Computed values

monoclinic Ta3Nb2W5 (P2/m) | MACE-MPA-0 (machine-learned potential) | lowest optical phonon at the zone centre (negative if imaginary): 61.42 cm⁻¹
orthorhombic Pd6Au3In2Sb (Immm), (001) facet, 19.3 Å film | DFT (PBEsol) | surface energy: 1.34 J/m2
tetragonal RbLi2F3 (I4/mmm), (100) facet, 7.7 Å film | HSE06 hybrid DFT | electron affinity: 0.79 eV
orthorhombic gadolinium orthoaluminate (Imma), neutral missing Al atom, 40-atom cell | DFT (PBEsol) | theoretical widest gap near the Fermi level: 2.831 eV | theoretical gap between filled and empty levels: 0.000 eV [measured: undoped GdAlO3 (Pnma): optical gap 7.08 eV (host exciton energy)]
monoclinic Ge9C (Cm), (010) facet, 7.7 Å film | r2SCAN meta-GGA | ionization potential: 4.79 eV
cubic RuCuZn2 (Fm-3m), (110) facet, 6.2 Å film | r2SCAN meta-GGA (remark: doubtful: the average over energy may be far from the value at the Fermi level itself, and can even change the other way) | density of states within about 0.2 eV of the Fermi level: 0.682 states/eV per atom
hexagonal Mn3Sn (P6_3/mmc) | PBEsol+DMFT | largest lasting moment of a d shell in the paramagnet: 2.019 μB | largest instantaneous moment of a d shell: 2.688 μB
triclinic Cu2C3S3 (P-1), Cu-site Ru (site 2 of 3), 25% Ru | OFR2 | density of states within about 0.4 eV of the Fermi level: 0.308 states/eV per atom
BaSe3 (Cmcm), (001) surface, 5.8 Å film | r²SCAN+D4 | electron affinity: 3.90 eV
Hf2BTe (R-3m), neutral Te-on-B antisite, 28-atom cell | r²SCAN+SOC | density of states within about 0.4 eV of the Fermi level: 0.321 states/eV per atom
MoN (P63/mmc), Cl substituting for N, 25% Cl | PBEsol+DMFT | largest lasting moment of a d shell in the paramagnet: 0.121 μB | largest instantaneous moment of a d shell: 1.801 μB
monoclinic Y4Au2MgGa (C2/m) | N12 | theoretical band gap: 0.00 eV
MgZnSSe (Cm), Cu substituting for Zn (next to 1 S and 3 Se), 1 in 8 | r2SCAN meta-GGA | lattice constant a: 14.88 Å | lattice constant b: 3.997 Å | lattice constant c: 6.920 Å | mean distance from the doped site to its 4 nearest neighbours: 2.404 Å | change in volume per atom: -0.513 %
orthorhombic K2CdO2 (Pbcn), K-site Ca, 1 in 16 | HSE06 hybrid DFT | substitution energy: -1.26 eV
tetragonal Pd3NiCu2 (P4/mmm), (110) facet, 4.1 Å film | HISS | theoretical band gap: 0.00 eV
cubic La3Sb (Pm-3m) | r2SCAN meta-GGA | lattice constant a: 5.003 Å | density: 7.143 g/cm³ | mean distance to the nearest neighbour: 3.537 Å | shortest distance between two atoms: 3.537 Å
tetragonal Mg2ZnN2 (I4/mmm) | HSE03 | theoretical band gap: 1.16 eV
monoclinic MgBeHg8S4Se6 (C2) | HSE06 hybrid DFT (remark: doubtful: it includes the strain energy of another functional's geometry) | energy of mixing from MgHg4S2Se3 and BeHg4S2Se3 in the Imm2 structure: -9.551 meV/atom
monoclinic lanthanum scandium oxide (P2_1/m) | DFT (PBEsol) | formation energy: -3.52 eV/atom
MgYZn (P-62m), (10-10) surface, 19.3 Å film | BLYP | density of states within about 0.2 eV of the Fermi level: 0.983 states/eV per atom
monoclinic silver metaniobate (P2_1/c) | PBEsol+U | theoretical band gap: 1.63 eV [measured: AgNbO3 (perovskite): band gap 2.7 eV (approximate value)]
W3MoS3Se5 (Pm), Sb substituting for Se (site 5 of 5), 1 in 20 | HSE06 hybrid DFT | theoretical widest gap near the Fermi level: 1.286 eV | theoretical gap between filled and empty levels: 0.000 eV
cubic Rh6Al2B (Fm-3m) | r2SCAN meta-GGA | lattice constant a: 7.804 Å | density: 9.534 g/cm³ | mean distance to the nearest neighbour: 2.179 Å | shortest distance between two atoms: 2.014 Å
monoclinic ScInAl6N8 (C2/m) | DFT (PBEsol) | formation energy: -1.21 eV/atom